{"compound": "MnGa2Al6", "space_group": "P-62m", "system": "-2% uniaxial deformation along [0001]", "method": "PBEsol+DMFT", "calculated band gap [eV]": 0.00}
{"compound": "InGa6As6Sb", "space_group": "R3m", "system": "at 8 gigapascals", "method": "SOGGA11-X", "calculated band gap [eV]": 2.54}
{"compound": "C12H10CuN12", "space_group": "P-1", "system": "-1.5% biaxial strain in the (001) plane", "method": "PBE0-1/3", "calculated band gap [eV]": 5.68}
{"compound": "delafossite PdCoO2", "system": "+1% uniaxial deformation along [0001]", "method": "HSE", "calculated band gap [eV]": 0.00, "expt.": "unstrained PdCoO2 (delafossite, R-3m): band gap 0 eV (metallic, no gap)"}
{"compound": "15R-SiC", "space_group": "R3m", "system": "+1.6% uniaxial strain along [1-100], other dimensions held", "method": "HSE", "calculated band gap [eV]": 2.79, "expt.": "unstrained SiC (15R, R3m): band gap 3.02 eV (0 K)"}
{"compound": "Mg4Sc6HfZr", "space_group": "I4/mmm", "system": "biaxial ε_∥ = -2%, (001) plane", "method": "r²SCAN", "calculated band gap [eV]": 0.00}
{"compound": "SrCu2GeS4", "space_group": "P3_221", "system": "+3% uniaxial deformation along [11-20]", "method": "HSE", "calculated band gap [eV]": 2.47, "expt.": "unstrained SrCu2GeS4 (trigonal): band gap 2.8 eV"}
{"compound": "FeTeSe", "space_group": "P2/m", "method": "HSEsol", "calculated band gap [eV]": 0.36}
{"compound": "SrInN", "space_group": "P4/nmm", "method": "HSE", "calculated band gap [eV]": 0.00}
{"compound": "CoNi2Ga", "space_group": "P4/mmm", "method": "optB88-vdW+SOC", "calculated band gap [eV]": 0.00}
{"compound": "HgGeSe", "space_group": "Pmn2_1", "system": "biaxial ε_∥ = +3.6%, (001) plane", "method": "GGA-PBEsol", "calculated band gap [eV]": 0.00}
{"compound": "RbCdCl2Br", "space_group": "P4/mmm", "system": "+2% uniaxial strain along [001], other dimensions held", "method": "r2SCAN+D3(BJ)", "calculated band gap [eV]": 2.11}
{"compound": "H4Pb2CuO4Br2", "space_group": "P4mm", "system": "constrained to the H4Pb2CuO4Cl2 lattice", "method": "HSE", "calculated band gap [eV]": 2.96}
{"compound": "C3S8", "space_group": "P-1", "system": "at 1 gigapascals", "method": "r²SCAN", "calculated band gap [eV]": 1.43}
{"compound": "B5P2AsSb2", "space_group": "C2", "method": "r²SCAN", "calculated band gap [eV]": 1.23}
{"compound": "aluminum arsenate (AlAsO4)", "space_group": "P2_1", "method": "DD-r2SCANH", "calculated band gap [eV]": 5.52}
{"compound": "stannite Ag2ZnSiSe4", "method": "HSE12s", "calculated band gap [eV]": 1.53}
{"compound": "Ta2SnS2Se4", "space_group": "P3m1", "method": "HSEsol", "calculated band gap [eV]": 0.00}
{"compound": "KScBi2O6", "space_group": "R3", "system": "R3 order with 25% unlike pairs", "method": "r²SCAN", "calculated band gap [eV]": 2.04}
{"compound": "WTaS4", "space_group": "P-6m2", "method": "LDA", "calculated band gap [eV]": 0.00}
{"compound": "SrNbSb2", "space_group": "R-3m", "method": "BLYP", "calculated band gap [eV]": 0.00}
{"compound": "NaLiRu2S6", "space_group": "C2", "method": "vdW-DF2", "calculated band gap [eV]": 0.28}
{"compound": "magnesium metagermanate (MgGeO3)", "space_group": "P2_1/m", "system": "at 3 gigapascals", "method": "HSE06+D3", "calculated band gap [eV]": 5.23, "expt.": "MgGeO3 (Pbca) at ambient pressure: optical gap 5.68 eV (polycrystal, 295 K, diffuse reflectance)"}
{"compound": "MgHg3S2Se2", "space_group": "R3m", "system": "constrained to the MgPb3S2Se2 lattice", "method": "HSE", "calculated band gap [eV]": 0.65}